Calculated properties

## Nb2PdSi2 (P4/mbm, tetragonal), Ti-on-Nb substitution (Ti_Nb), 1 in every 12 substituted
r²SCAN results
a: 6.402 Å
c lattice constant: 3.684 Å
average bond length at the dopant site (6 nearest neighbors): 2.635 Å
volumetric strain based on volume per atom: -0.251 %

## Ba2CuO3 (Immm, orthorhombic), Re-on-Cu substitution (Re_Cu), 1 in every 5 substituted
r²SCAN results
a: 3.804 Å
b-axis lattice constant: 4.304 Å
c lattice constant: 12.99 Å
average bond length at the dopant site (4 nearest neighbors): 1.879 Å
volumetric strain based on volume per atom: 4.189 %

## Heusler NbRu2Al, Mo-on-Ru substitution (Mo_Ru), 1 in every 16 substituted
r²SCAN results
a: 6.167 Å
average bond length at the dopant site (8 nearest neighbors): 2.679 Å
volumetric strain based on volume per atom: 0.585 %

## ErCo2Si2 (I4/mmm, tetragonal)
GGA-PBEsol results
a: 3.808 Å
c lattice constant: 9.717 Å
measured: a = 3.874, c = 9.704 Å (295 K, diffraction)

## VWMoMn (F-43m, cubic), Nb-on-vanadium substitution (Nb_V), 1 in every 8 substituted
r²SCAN results
a: 6.062 Å
average bond length at the dopant site (8 nearest neighbors): 2.658 Å
volumetric strain based on volume per atom: 1.116 %

## Al2B3N5 (Imm2, orthorhombic)
r²SCAN results
a: 2.758 Å
b-axis lattice constant: 13.71 Å
c lattice constant: 4.001 Å

## TaMoS2Se2 (P2/m, monoclinic)
r2SCAN+D3(BJ) results
a: 5.759 Å
b-axis lattice constant: 3.322 Å
c lattice constant: 12.55 Å
calculated density: 6.902 g cm⁻³
mean nearest-neighbor separation: 2.464 Å
β (conventional cell): 90.26 degrees

## RuRhNiAl3 (P4mm, tetragonal)
r²SCAN results
a: 2.978 Å
c lattice constant: 8.646 Å